Crystal & Symmetry & Case & Method & Cell volume per atom [A^3/atom] & measured \\
\hline
ordered RbCd$_{0.5}$Hg$_{0.5}$Sb & P-6m2 & - & PET-MAD-S 1.6 (machine-learned potential) & 36.9 & - \\
ordered HfS$_{0.6}$SeTe$_{0.4}$ & P3m1 & - & r²SCAN+D3(BJ) & 25.4 & - \\
Ni$_{5}$Cu & P4/mmm & - & BEEF-vdW & 11.2 & - \\
Al3InAs4 & P-43m & at 3 GPa & BLYP & 24.8 & - \\
ScAu$_{4}$ & I4/m & [110] axis strained uniaxially by +1.6% & PET-OMat-S (machine-learned potential) & 18.2 & - \\
MnFe & Pmmn & - & GGA-PBEsol & 10.0 & - \\
ZnTe & P-3m1 & - & r²SCAN+D3(BJ) & 28.1 & ZnTe (F-43m): volume 28.22 Å³/atom (diffraction) \\
KGaH & R-3m & - & WC & 21.3 & - \\
L12 VNi$_{3}$ & Pm-3m & - & HSE & 11.1 & VNi3 (I4/mmm): volume 11.31 Å³/atom (diffraction) \\
CV$_{2}$ & P-3m1 & [0001] axis strained uniaxially by +3% & GGA-PBEsol & 10.8 & unstrained CV2 (Pbcn): volume 10.99 Å³/atom (diffraction) \\
Nb4CuAg & P4mm & - & PET-OMAD-S (machine-learned potential) & 16.5 & - \\
Y$_{2}$SbTe & C2/m & - & HSE & 29.3 & - \\
Sc$_{3}$HfAl$_{8}$ & P3m1 & - & MACE-MPA-0 (machine-learned potential) & 18.1 & - \\
Cu$_{2}$CdGeTe$_{4}$ & I-42m & [001] axis strained uniaxially by +0.8% & PET-OMat-S+D3(BJ) (machine-learned potential) & 28.2 & - \\
CdMg3Te4 & R3m & - & SevenNet-l3i5 (machine-learned potential) & 35.1 & - \\
K$_{3}$TeH & Pm-3m & - & WC & 29.4 & - \\
In3BN2P2 & P-4m2 & +1.5% biaxial strain in the (001) plane & HSE & 16.9 & - \\
MgAg$_{6}$Al & P4/mmm & - & GGA-PBEsol & 16.6 & - \\
Zn$_{7}$S$_{3}$SeTe$_{3}$ & R3m & - & HSE & 24.2 & - \\
Nb3Au & P4/mmm & - & MS2 & 17.8 & Nb3Au (Pm-3n): volume 17.73 Å³/atom (diffraction) \\
ordered YSc$_{0.5}$In$_{0.5}$N$_{2}$ & Pmmm & P = 5 GPa & r²SCAN & 13.1 & - \\
ordered Zr$_{0.5}$Ti$_{0.5}$TaMo$_{3}$ & Amm2 & - & r²SCAN & 16.6 & - \\
Pb2AlTaO6 & Fm-3m & at 3 GPa & r²SCAN & 11.9 & - \\
BaMgPt$_{2}$Si & I-4m2 & - & r²SCAN & 21.1 & - \\
LaNi2Ga2 & I4/mmm & - & optPBE-vdW & 18.1 & - \\
Li$_{4}$HfPtO$_{6}$ & C2 & - & r²SCAN & 9.6 & - \\
SnTe$_{3}$ & P4/mmm & - & WC & 31.1 & - \\
GaVO$_{4}$ & Cmcm & - & GGA-PBEsol & 11.5 & - \\
Ba$_{3}$MoO$_{6}$ & C2/m & under biaxial strain of +1.5% in the (001) plane & HSE & 16.9 & - \\
PtAuIn$_{2}$ & P-3m1 & - & vdW-DF-cx & 21.1 & - \\
Fr$_{2}$AsCl$_{5}$ & I4mm & - & TPSS & 39.5 & - \\
Cs$_{4}$AuCuAs$_{2}$ & C2/m & [100] axis strained uniaxially by +1.5% & r²SCAN & 35.9 & - \\